Within GW (G0W0@PBE), LiI (Fm-3m) (+1.5% biaxial strain in the (001) plane, other dimensions held) is found to have a calculated band gap of 5.89 eV. When unstrained LiI (NaCl structure, Fm-3m) is measured, the band gap is 6.1 eV. ScTaO4 (I-4m2) was studied in GGA-PBEsol, where its E_form equals -3.27 eV atom⁻¹. ordered AlP0.5Sb0.5 (P-4m2) was studied in GGA-PBEsol, where its ρ equals 3.494 g/cm3, its mean distance to the closest neighbouring atom equals 2.473 Å, its cell length a equals 4.107 Å, its cell parameter along the c axis equals 5.824 Å and its average distance from the Al site to its 4 nearest neighbors equals 2.521 Å. Within r²SCAN, delta-WN (P-6m2) (in the WC lattice) is found to have a ρλ perpendicular to the c-axis of 5.973 10⁻¹⁶ Ω m² and a ρλ along the c-axis of 5.005 10⁻¹⁶ Ω m². B11 TiAu (P4/nmm) was studied in PET-OMAD-S (machine-learned potential), where its V/N equals 16.4 Å^3/atom. In the lab, TiAu (Pm-3m) shows a volume of 17.23 Å³/atom (diffraction). Within GGA-PBEsol, Zr3Al intermetallic (Pm-3m) (external pressure of 8 GPa) is found to have an electronic density of states near the Fermi level (within about 0.2 eV) of 0.668 states/eV per atom, an average band velocity magnitude at EF of 3.769 10⁵ m/s, an isotropically averaged Drude plasma energy of 4.090 eV and a direction-averaged ρλ of 13.61 10⁻¹⁶ Ω m². Al1 B1 N2 (P3m1) ((10-10) in-plane biaxial strain of +2.4%) was studied in GGA-PBEsol, where its cell parameter along the c axis equals 4.781 Å, its ρ equals 3.214 g/cm3, its mean distance to the closest neighbouring atom equals 1.645 Å, its shortest N–X distance (X in the first shell) equals 1.540 Å, its longest center-to-vertex distance in the N coordination polyhedron equals 1.934 Å and its out-of-plane strain normal to (10-10) equals -1.366 %. Within GGA-PBEsol, strontium iodide (SrI2) (Fm-3m) is found to have a ρ of 4.580 g/cm3, a mean distance to the closest neighbouring atom of 3.426 Å, a cell length a of 7.911 Å and an average distance from the I site to its 4 nearest neighbors of 3.426 Å. When SrI2 (Pbca) is measured, the density is 4.55 g/cm³. Within GW (G0W0@LDA), rock-salt NaBr (Fm-3m) (-2% uniaxial strain along [001]) is found to have a calculated band gap of 6.58 eV. When unstrained NaBr (NaCl structure, Fm-3m) is measured, the band gap is 7.5 eV (approximate value). rubidium nitride (RbN3) (P4/mmm) ((100) in-plane biaxial strain of +3%) was studied in LDA, where its calculated lowest direct bandgap equals 3.472 eV. Within GGA-PBEsol, B2 RuAl (Pm-3m) is found to have an electronic density of states near the Fermi level (within about 0.2 eV) of 0.772 states/eV per atom, an average band velocity magnitude at EF of 5.696 10⁵ m/s, an isotropically averaged Drude plasma energy of 7.838 eV and a direction-averaged ρλ of 5.577 10⁻¹⁶ Ω m². Within HSE06@PBE, wurtzite CdS is found to have a calculated band gap of 2.11 eV. Experimentally, it has a band gap of 2.4 eV (greenockite). lithium antimonide (Li3Sb) (Fm-3m) (ε_[110] = +1.6%, uniaxial) was studied in MACE-MPA-0 (machine-learned potential), where its energy difference ΔE with respect to the unstrained lattice equals 0.901 meV/atom and its σ_uniaxial (tensile > 0) equals 1.012 GPa. barium magnesium antimonide (BaMg2Sb2) (P-3m1) (in the BaMg2Bi2 lattice) was studied in LDA, where its CBM effective mass equals 0.31 m0. Within GGA-PBEsol, zinc-blende ZnS (F-43m) (+1.6% biaxial strain in the (001) plane) is found to have a V/N of 19.4 Å^3/atom. In the lab, unstrained ZnS (F-43m) shows a volume of 19.78 Å³/atom (diffraction). Within LDA, ordered LaAs0.5P0.5 (P4/mmm) is found to have a V/N of 27.1 Å^3/atom. TiAl2 (Fm-3m) was studied in GGA-PBEsol (remark: without LO-TO splitting), where its ω_max(Γ) equals 326 cm⁻¹. α-LiAlO2 (R-3m) (ε_[0001] = -4.5%, uniaxial) was studied in GGA-PBEsol, where its average lateral strain equals 0.386 %. Within HSEsol, magnesium beryllium phosphide (MgBe2P2) (P-3m1) is found to have a calculated lowest direct bandgap of 3.473 eV. Al1 B2 P3 (I-4m2) was studied in GGA-PBEsol, where its θD^el equals 786.2 K. strontium gallium tin hydride (SrGaSnH) (P3m1) (ε_[0001] = +4.5%, uniaxial) was studied in PBE+D3, where its energy difference ΔE with respect to the unstrained lattice equals 6.407 meV/atom and its σ_uniaxial (tensile > 0) equals 2.032 GPa. Within MEAM (force field), 2H-AlN ((0001) in-plane biaxial strain of +3%) is found to have a V/N of 10.7 Å^3/atom. Experimentally, unstrained AlN (P63mc) has a volume of 10.43 Å³/atom (diffraction). Within r2SCANh, wurtzite InN (P6_3mc) ((0001) in-plane biaxial strain of -1.5%) is found to have a calculated lowest direct bandgap of 0.691 eV. When unstrained InN (P63mc) is measured, the band gap is 0.7 eV (photoluminescence). C1 Hf1 N2 Zr2 (I4/mmm) was studied in WC, where its electronic density of states near the Fermi level (within about 0.2 eV) equals 0.256 states/eV per atom.